{"formula": "MoSSe₃W", "sg": "Cm", "case": "(100) biaxial strain, ε = -1.6%", "xc": "GFN1-xTB (tight binding)", "hole mass (harmonic mean over directions) [m_e]": 1.462}
{"formula": "CoFe₃", "sg": "R3̄m", "case": "uniaxial strain ε = +1% along [112̄0]", "xc": "GGA-PBE", "remark": "doubtful", "density of states within about 0.2 eV of the Fermi level [states/eV per atom]": 1.545, "spin polarisation near the Fermi level [%]": 13.03, "energy relative to the unstrained cell [meV/atom]": 0.775}
{"formula": "GeNi₂PtSi₄", "sg": "P2/m", "xc": "GGA-PBE", "density [g/cm³]": 6.979, "mean distance to the nearest neighbour [Å]": 2.356, "lattice constant a [Å]": 4.965, "lattice constant b [Å]": 3.638, "lattice constant c [Å]": 6.555, "β of the conventional cell [°]": 91.75}
{"formula": "Zn3As2", "sg": "Ia-3", "case": "+1% biaxial strain in the (001) plane", "xc": "GGA-PBE", "energy relative to the unstrained cell [meV/atom]": 0.884, "mean in-plane stress, positive in tension [GPa]": 0.702}
{"formula": "ordered TiSi₀.₅Ge₀.₅", "sg": "Pmmm", "case": "(001) biaxial strain, ε = -0.5%", "xc": "GGA-PBEsol", "density of states within about 0.2 eV of the Fermi level [states/eV per atom]": 0.597, "energy relative to the unstrained cell [meV/atom]": 0.531, "mean in-plane stress, positive in tension [GPa]": -1.044}
{"formula": "Ag₂S₆TeV₃", "sg": "P6̄2m", "case": "uniaxial strain ε = +2.4% along [11̄00]", "xc": "r²SCAN", "density of states within about 0.4 eV of the Fermi level [states/eV per atom]": 0.444, "energy relative to the unstrained cell [meV/atom]": 3.997, "uniaxial stress, positive in tension [GPa]": 3.102}
{"formula": "ordered W₀.₂₅Mo₀.₇₅N", "sg": "P2/m", "xc": "GGA-PBEsol", "energy of formation [eV/atom]": -0.55}
{"formula": "Al3NP2", "sg": "P3m1", "case": "+1.5% biaxial strain in the (0001) plane", "xc": "SevenNet-l3i5+D3(BJ) (machine-learned potential)", "energy relative to the unstrained cell [meV/atom]": 3.745, "mean in-plane stress, positive in tension [GPa]": 2.457}
{"formula": "ordered K₁.₅Li₁.₅Bi", "sg": "P6̄m2", "xc": "r²SCAN", "volume [Å³/atom]": 34.3}
{"formula": "cubic Cs₃Sb", "xc": "LDA", "hole mass (harmonic mean over directions) [m_e]": 0.633}
{"formula": "trigonal Se", "xc": "optB88-vdW", "volume [Å³/atom]": 26.9, "lab value": "volume = 26.10 Å³/atom (diffraction)"}
{"formula": "H4FePtO4", "sg": "P2/m", "xc": "r²SCAN+rVV10", "remark": "doubtful: it includes the strain energy of another functional's geometry", "energy of formation [eV/atom]": -0.76}